Calculated properties

## Ta₅ReRu₂Os₂ (space group R-3m), ISPIN = 1
DFT-PBE results
bulk modulus B_0: 264 GPa

## KAlGe₃O₈ (space group P-3m1)
r2SCAN+rVV10 results
bulk modulus B_0: 68 GPa

## K2NiF4-type Ba₂PbO₄
hybrid DFT (HSE06) results
calculated minimum direct band gap: 3.17 eV

## Fe4OsRh3 (space group Im-3m)
DFT (r2SCAN) results
remark: the magnetic order is undecided
total magnetic moment per atom: 2.25 μB per atom

## B₃AsO₆ (space group Pnn2)
DFT (r2SCAN) results
calculated band-gap energy: 4.81 eV

## Ba(OH)₂·H₂O (space group Pmc2₁)
r2SCAN+rVV10 results
bulk modulus B_0: 45 GPa

## NaSrCo₂F₇ (space group Imma)
DFT (r2SCAN) results
total magnetic moment per atom: 0.00 μB per atom

## BaFeGe₂O₆ (space group C2/c), element: Fe
PET-OMat, harmonic, on a structure that the potential relaxed and DFT didn't results
lowest zone-center optical phonon frequency (MLIP, imaginary shown as negative): -45 cm⁻¹
maximum phonon frequency at Γ from a machine-learned interatomic potential (no NAC): 764 cm⁻¹
lowest phonon frequency at cell-doubling wavevectors from a machine-learning potential (negative if imaginary): -37 cm⁻¹
wavenumber of the largest imaginary mode from a machine-learned force field (written as negative, 0 if absent): -45 cm⁻¹
maximum phonon frequency (machine-learning potential): 815 cm⁻¹

## Mg₅As₃H (space group P-43m)
r2SCAN+rVV10 results
calculated band-gap energy: 0.65 eV

## Na₂Co₃S₄ (space group Cm)
DFT (r2SCAN) results
ΔH_f: -0.71 eV per atom

## CsPdAuCl₆ (space group F-43m)
r2SCAN+rVV10 results
volumetric mass density: 4.49 g/cm³
decomposition energy (negative if stable): 122 meV/atom
crystal binding energy relative to isolated atoms: 2.80 eV per atom
total DOS at the Fermi energy: 0.24 per eV per atom

## MnCoB (space group Ima2)
DFT (r2SCAN) results
volumetric mass density: 7.47 g/cm³
decomposition energy (negative if stable): 84 meV/atom
crystal binding energy relative to isolated atoms: 5.01 eV per atom
total DOS at the Fermi energy: 0.41 per eV per atom

## Ca₂Pt₂In (space group Immm)
DFT (r2SCAN) results
total magnetic moment per atom: 0.00 μB per atom

## Co4Se3S5 (space group R3), transition: Curie
PBE force theorem, Monte Carlo results
T_C (magnetic force theorem): 293 K

## Au₂SnF₈ (space group P-1)
r2SCAN+rVV10 results
total magnetic moment per atom: 0.00 μB per atom

## Ca₅As₃H (space group P6₃/mcm)
r2SCAN+rVV10 results
mean atomic volume: 22.5 Å^3/atom

## Li3NbO4 (space group P2/c)
DFT (r2SCAN) results
total magnetic moment per atom: 0.00 μB per atom

## K₂CuMnF₆ (space group P4/mmm)
r2SCAN+U results
volumetric mass density: 3.76 g/cm³
total DOS at the Fermi energy: 0.195 per eV per atom

## Pd₂Sb (space group Pnma)
DFT (r2SCAN) results
volumetric mass density: 10.53 g/cm³
decomposition energy (negative if stable): 24 meV/atom
crystal binding energy relative to isolated atoms: 4.00 eV per atom
total DOS at the Fermi energy: 0.45 per eV per atom
expt.: Pd2Sb (naldrettite, Cmc21): density = 10.694 g/cm³ (calculated from X-ray cell)

## CsCl-type ScPd
DFT (r2SCAN) results
mean atomic volume: 17.9 Å^3/atom
expt.: volume = 17.69 Å³/atom (diffraction)

## double perovskite Ba₂MnWO₆
hybrid DFT (HSE06) results
calculated minimum direct band gap: 3.19 eV

## Fe₉Ge₃O₁₆ (space group R3m)
DFT (r2SCAN) results
remark: the magnetic order is undecided
total magnetic moment per atom: 1.00 μB per atom

## MnRuCl₆ (space group R3)
r2SCAN+U+rVV10 results
maximum local moment m_max: 4.41 Bohr magnetons
magnetization: 0.00 T

## CaFeO₂Br (space group P4/nmm)
r2SCAN+rVV10 results
mean atomic volume: 16.8 Å^3/atom

## ZrBr (space group P-3m1)
r2SCAN+rVV10 results
mean atomic volume: 24.6 Å^3/atom
expt.: ZrBr (R-3m): volume = 24.86 Å³/atom (diffraction)

## CsLaZnTe₃ (space group Cmcm)
DFT-PBE results
total magnetic moment per atom: 0.00 μB per atom

## CaGa₂Te₄ (space group I-4)
r2SCAN+rVV10 results
volumetric mass density: 4.99 g/cm³
decomposition energy (negative if stable): 75 meV/atom
crystal binding energy relative to isolated atoms: 3.36 eV per atom

## CaFe₂Se₄ (space group Cmmm)
DFT (r2SCAN) results
volumetric mass density: 4.28 g/cm³
crystal binding energy relative to isolated atoms: 3.93 eV per atom

## wadsleyite-type Co₂SiO₄
r2SCAN+U results
volumetric mass density: 5.03 g/cm³
decomposition energy (negative if stable): 23 meV/atom
expt.: density = 5.044 g/cm³ (β, wadsleyite type, X-ray density)

## NaCd₂ (space group Fd-3m)
DFT (LDA) results
total magnetic moment per atom: 0.00 μB per atom

## BaIrIn₂ (space group Cmcm)
DFT-PBE results
calculated band-gap energy: 0.00 eV

## spinel Li₂ZnCl₄
r2SCAN+rVV10 results
ΔH_f: -1.83 eV per atom